LDA gives ZnMn3Te4 (R3m) (remark: not the ground state; doubtful: it includes the strain energy of another functional's geometry) an E_form of 0.29 eV/atom.
In the lab, MnCu4In (P63mc) shows an ordered moment of 4.5 μB (for Mn, at 22 K, by neutron diffraction). r2SCAN predicts that MnCu4In (F-43m) has an electronic density of states near the Fermi level (within about 0.2 eV) of 0.322 states/eV per atom, a spin polarisation of the electronic states near the Fermi level of 25.94 % and a largest single-site spin moment (m_max) of 4.303 μB.
r2SCAN+rVV10 gives CuAgCoBr4 (I-4) a largest single-site spin moment (m_max) of 2.493 μB.
MACE-MPA-0 (machine-learned potential) predicts that Na2GeBr4 (Cmmm) has an E_form of -1.31 eV/atom.
Experimentally, MnTe (NiAs type, P63/mmc) has an ordered moment of 5 μB (for Mn). LDA+U gives manganese(II) telluride (I-4m2) a largest single-site spin moment (m_max) of 4.447 μB.
r2SCAN+D3(BJ) gives Al5PAsSb3 (Imm2) an E_form of -0.36 eV/atom.
r2SCAN gives Ti4CuC2Sb (P-6m2) a volume of 13.9 Å3/atom.
r2SCAN+D3(BJ) predicts that CdSnS3 (R-3) has a volume of 22.0 Å3/atom.
PET-OMAD-S (machine-learned potential) gives stannite CuZn2InS4 (I-42m) an isotropic average of the lattice thermal conductivity tensor at 300 K of 14.16 W m-1 K-1, a lattice thermal conductivity κ_⊥ (normal to c) at 300 K of 14.15 W m-1 K-1, a κ_ph ∥ c at 300 K of 14.18 W m-1 K-1 and a mean phonon thermal conductivity κ_ph at 300 K, excluding phonon-isotope scattering of 14.46 W m-1 K-1.
r2SCAN+D3(BJ) predicts that ZrW2O8 (P-3m1) has a Γ-point frequency of the computational cell's topmost phonon branch of 1052 cm^-1.
GLLB-SC gives Ba2ZnTe2F2 (P-4m2) a computed minimum direct energy gap of 2.709 eV.
HSE06 predicts that Na2CaGeCl6 (R3) (-1.5% biaxial strain in the (0001) plane) has a computed energy gap of 5.05 eV.